DFT results

Within TPSS, Hf₄NbC₄ (space group I4/m, No. 87) (remark: doubtful: it includes the strain energy of another functional's geometry) is found to have a formation energy of -0.94 eV atom⁻¹.
Within DFT-LDA, AgC₆F₅ (space group Cmcm, No. 63) is found to have a calculated bandgap energy of 2.82 eV.
Within OFR2, PtCu₃Al₄ (space group Im-3m, No. 229) is found to have a calculated bandgap energy of 0.00 eV.
TaCo₃ (space group I4/mmm, No. 139) was studied in PBEsol+DMFT, where its maximum PM-phase persistent d-shell moment equals 0.433 μB, its instantaneous d-shell moment (maximum over sites) equals 1.485 μB and its quasiparticle mass renormalization equals 1.634.
Ti₂Mo₅ (space group C2/m, No. 12) was studied in EAM (force field), where its mean atomic volume equals 16.0 A^3/atom.
Within r2SCAN meta-GGA, Ag₄SnSiS₂Te₄ (space group Cm, No. 8) (ε_[010] = +2.4%, uniaxial) is found to have a strain-induced change in total energy of 1.408 meV per atom and a tension-positive uniaxial stress of 0.665 GPa.
Cs2NbCl4I2 (space group I4/mmm) was studied in PET-MAD-S 1.6 (machine-learned potential), where its B0 equals 12 GPa.
Within HSE06 hybrid DFT, CaMgPH (space group R-3m, No. 166) (biaxially strained by +2% in the (0001) plane, cell otherwise fixed) is found to have a calculated bandgap energy of 2.09 eV.
Within r2SCAN meta-GGA, PbTeO₃ (space group P2₁/c, No. 14) is found to have a formation energy of -1.27 eV atom⁻¹.
C14H12Br4 (space group P-1) (at 0.5 GPa) was studied in r²SCAN+D3(BJ), where its calculated bandgap energy equals 2.47 eV.
Hf₂TiO₅ (space group Cmc2₁, No. 36) (at 8 gigapascals) was studied in PBEsol+U (remark: doubtful: the cells may differ in a second way, such as a distortion that only some of them made, so their differences needn't come from the stated change), where its maximum atom-resolved spin moment equals 1.548 μB.
D019 Ti₃Sn (ε_[0001] = -0.75%, uniaxial) was studied in PET-MAD-S 1.6 (machine-learned potential), where its mean atomic volume equals 17.9 A^3/atom.
Within LAK, WTi₂IrO₈ (space group Cmm2, No. 35) is found to have a calculated bandgap energy of 0.00 eV.
Within MACE-MPA-0 (machine-learned potential), Fe₅Co₄Pd (space group P4/mmm, No. 123) (remark: without LO-TO splitting) is found to have a maximum zone-center phonon frequency (no LO-TO splitting) of 256 cm⁻¹.
Within GFN1-xTB (tight binding), Mo4SSe6Te (space group Cm) (remark: doubtful: it relaxed to a cell whose proportions differ from the given one's by over 8%) is found to have a mean atomic volume of 19.8 A^3/atom.
SrLaAgZn (space group Cm, No. 8) was studied in PET-MAD-S 1.6 (machine-learned potential), where its G_Hill equals 11.20 GPa, its Young's modulus (Voigt–Reuss–Hill average) equals 30.53 GPa, its highest Gamma-point phonon wavenumber of the calculated cell equals 143.4 cm⁻¹, its total-energy difference E − E(ordered Amm2) equals -4.791 meV per atom, its Poisson's ratio (Voigt–Reuss–Hill average) equals 0.363 and its speed of sound (longitudinal, polycrystalline) equals 3.023 km s⁻¹.
Co₂VSi₂ (space group I4/mmm, No. 139) (in the unit cell of Co₂ZrSi₂) was studied in r²SCAN+SOC, where its D(E) averaged from about 0.2 eV below to about 0.2 eV above EF equals 0.659 states/eV per atom, its maximum atom-resolved spin moment equals 1.983 μB and its highest atom-resolved orbital moment mL in absolute value equals 0.016 μB.
Within rVV10, C10H12Cl2AgN4O2 (space group P-1) is found to have a mean atomic volume of 10.4 A^3/atom.
Within LDA+U, MgMoF6 (space group Fm-3m) is found to have a D(E) averaged from about 0.2 eV below to about 0.2 eV above EF of 0.866 states/eV per atom, a spin polarization P close to the Fermi level of 100 % and a maximum atom-resolved spin moment of 1.582 μB.
Within GGA-PBEsol, RbNaAg₂Se₂ (space group C2/m, No. 12) is found to have a mean atomic volume of 32.6 A^3/atom.
Within MS2, Y3PbC (space group Pm-3m) (-1.6% biaxial strain in the (110) plane) is found to have a D(E) averaged from about 0.2 eV below to about 0.2 eV above EF of 0.455 states/eV per atom.
TiNiCu2 (space group P4/nmm) was studied in HSE06 hybrid DFT, where its calculated bandgap energy equals 0.00 eV.
CdMg3S2Te2 (space group R3m) was studied in r2SCAN meta-GGA, where its mh* (harmonic average over directions) equals 0.375 m_e.
Experiment gives N2 (Pa-3) an optical gap of 8.5 eV (film, 6 K, VUV absorption). Within vdW-DF-cx, N (space group Immm, No. 71) (at 4.5 gigapascals) is found to have a calculated bandgap energy of 5.83 eV.